DFT results

We ran DFT (LDA) on CsCl-type CoFe and found that its density of states within about 0.2 eV of the Fermi level is 0.937 states/eV per atom, its mean Fermi velocity is 3.093 10⁵ m/s, its spin polarisation near the Fermi level is -64.96 %, its shear modulus (Hill average) is 100.5 GPa, its Young's modulus (Hill average) is 266.0 GPa and its elastic constant C11 is 323.6 GPa.

We ran DFT (PBEsol) on InZn3 in Pmm2 and found that its density of states within about 0.2 eV of the Fermi level is 0.341 states/eV per atom and its mean Fermi velocity is 11.35 10⁵ m/s.

We ran DFT (r2SCAN) on Ti₃CN₂ in Immm (+2.4% biaxial strain in the (010) plane) and found that its density of states within about 0.2 eV of the Fermi level is 0.361 states/eV per atom, its energy relative to the unstrained cell is 20.48 meV/atom and its mean in-plane stress, positive in tension is 13.48 GPa.

When In₂AuSb₃ in P-3m1 is calculated with SCAN, the density of states within about 0.2 eV of the Fermi level is 0.518 states/eV per atom.

We ran DFT (LDA) on NbMo in Cmm2 and found that its density of states within about 0.2 eV of the Fermi level is 0.610 states/eV per atom.

We ran DFT (PBE) on Zr₃Fe₄Sb₂ in P-62m (+3% uniaxial strain along [11-20]) (remark: doubtful: the average over energy may be far from the value at the Fermi level itself, and can even change the other way) and found that its density of states within about 0.2 eV of the Fermi level is 0.805 states/eV per atom.

We ran DFT (LDA) on Ru₄Cu₃Al₃ in C2/m (+3% biaxial strain in the (001) plane) and found that its density of states within about 0.2 eV of the Fermi level is 0.852 states/eV per atom.

We ran optB88-vdW on niobium metal (+1% biaxial strain in the (001) plane) and found that its density of states within about 0.2 eV of the Fermi level is 1.582 states/eV per atom, its mean Fermi velocity is 5.395 10⁵ m/s, its energy relative to the unstrained cell is 2.053 meV/atom and its mean in-plane stress, positive in tension is 1.998 GPa.

We ran DFT (LDA) on VHfS₄ in C2/m and found that its density of states within about 0.2 eV of the Fermi level is 0.608 states/eV per atom and its largest spin moment on one atom is 0.000 μB.

When a 2D slab of tungsten telluride (-0.8% biaxial strain in its plane) is calculated with DFT (PBE), the density of states within about 0.2 eV of the Fermi level is 0.174 states/eV per atom.

We ran rSCAN on MAX-phase Cr₂CGe and found that its density of states within about 0.2 eV of the Fermi level is 0.910 states/eV per atom.

When Ta₂WCN₂ in Pm (+2.4% biaxial strain in the (010) plane) is calculated with DFT (LDA), the density of states within about 0.2 eV of the Fermi level is 0.155 states/eV per atom.

We ran DFT (PBEsol) on LaY in R3m (-0.5% biaxial strain in the (0001) plane) and found that its density of states within about 0.2 eV of the Fermi level is 1.441 states/eV per atom, its energy relative to the unstrained cell is 0.473 meV/atom and its mean in-plane stress, positive in tension is -0.437 GPa.

When Fe3Mn4Pt in I4/mmm is calculated with DFT (PBEsol) (remark: doubtful: a missing or small moment may come from starting with too little spin, or none), the density of states within about 0.2 eV of the Fermi level is 1.467 states/eV per atom.

When MgLi in R-3m is calculated with DFT (PBEsol), the density of states within about 0.2 eV of the Fermi level is 0.408 states/eV per atom and the mean Fermi velocity is 8.689 10⁵ m/s.

We ran DFT (PBE) on L11 CoPt in R-3m (-1.5% uniaxial strain along [0001]) and found that its density of states within about 0.2 eV of the Fermi level is 1.030 states/eV per atom, its mean Fermi velocity is 3.980 10⁵ m/s, its spin polarisation near the Fermi level is -63.81 % and its largest spin moment on one atom is 1.885 μB. As measured, CoPt (P4/mmm) has an ordered moment of 1.7 μB (for Co, on a powder).

When Al₂GaPAs₂ in Immm (at 2 GPa) is calculated with DFT (r2SCAN), the density of states within about 0.2 eV of the Fermi level is 0.354 states/eV per atom.

When ordered Sn₀.₅Ge₀.₅ in P6₃/mmc is calculated with DFT (r2SCAN), the density of states within about 0.2 eV of the Fermi level is 0.460 states/eV per atom and the mean Fermi velocity is 10.45 10⁵ m/s.

We ran DFT (PBE) on Mn₂FeGe in Ama2 (-4.5% uniaxial strain along [001]) and found that its density of states within about 0.2 eV of the Fermi level is 0.765 states/eV per atom, its spin polarisation near the Fermi level is 9.04 %, its largest spin moment on one atom is 1.730 μB, its energy relative to the unstrained cell is 22.57 meV/atom and its uniaxial stress, positive in tension is -14.44 GPa.

When EuGaAl₃ in I-4m2 (-2% biaxial strain in the (001) plane) is calculated with DFT (PBEsol) (remark: doubtful), the density of states within about 0.2 eV of the Fermi level is 0.378 states/eV per atom and the spin polarisation near the Fermi level is 29.55 %.

When CoCu2Al2 in Imm2 is calculated with DFT (PBE), the density of states within about 0.2 eV of the Fermi level is 0.452 states/eV per atom.

We ran DFT (PBE) on Ag₃Cu₂In in P-6m2 (+1.5% biaxial strain in the (0001) plane) (remark: doubtful) and found that its density of states within about 0.2 eV of the Fermi level is 0.268 states/eV per atom and its energy relative to the unstrained cell is 3.376 meV/atom.

We ran DFT (LDA) on SnWS₃Se in P3m1 and found that its density of states within about 0.2 eV of the Fermi level is 0.276 states/eV per atom.

We ran WC on δ2-molybdenum mononitride (+1% uniaxial strain along [0001]) and found that its density of states within about 0.2 eV of the Fermi level is 0.816 states/eV per atom and its mean Fermi velocity is 3.553 10⁵ m/s.

When PtPd₂NiSi₄ in Pm is calculated with LDA (VWN), the density of states within about 0.2 eV of the Fermi level is 0.305 states/eV per atom.

We ran DFT (PBE) on CoAgCu₂ in C2/m and found that its density of states within about 0.2 eV of the Fermi level is 0.859 states/eV per atom, its mean Fermi velocity is 3.000 10⁵ m/s, its spin polarisation near the Fermi level is -60.35 % and its largest spin moment on one atom is 1.593 μB.

We ran DFT (r2SCAN) on InAgO in P4/mmm and found that its density of states within about 0.2 eV of the Fermi level is 0.155 states/eV per atom, its mean Fermi velocity is 7.214 10⁵ m/s, its elastic constant C11 is 91.24 GPa, its elastic constant C12 is 79.01 GPa, its elastic constant C13 is 51.70 GPa and its elastic constant C33 is 214.9 GPa.

We ran optB88-vdW on LaAgV2O6 in P4/mmm (at 8 GPa) and found that its density of states within about 0.2 eV of the Fermi level is 0.338 states/eV per atom and its largest spin moment on one atom is 0.593 μB.

We ran revTPSS on AuInSn2 in P4mm (+1.5% biaxial strain in the (001) plane) (remark: doubtful: the k-mesh, or the interpolation on it, may be too coarse) and found that its density of states within about 0.2 eV of the Fermi level is 0.423 states/eV per atom and its mean Fermi velocity is 8.398 10⁵ m/s.

We ran vdW-DF-cx on Co₂PdNiGe₄ in Pm (on the lattice of Pt2PdNiGe4) and found that its density of states within about 0.2 eV of the Fermi level is 0.532 states/eV per atom.

We ran vdW-DF-cx on Li2PbSn in P4/mmm (+3% uniaxial strain along [110]) (remark: doubtful: the k-mesh, or the interpolation on it, may be too coarse) and found that its density of states within about 0.2 eV of the Fermi level is 0.378 states/eV per atom and its mean Fermi velocity is 10.21 10⁵ m/s.

We ran DFT (PBE) on Ti₃Sb in Pm-3n (-2.4% uniaxial strain along [001]) and found that its density of states within about 0.2 eV of the Fermi level is 1.679 states/eV per atom, its energy relative to the unstrained cell is 5.189 meV/atom and its uniaxial stress, positive in tension is -3.936 GPa.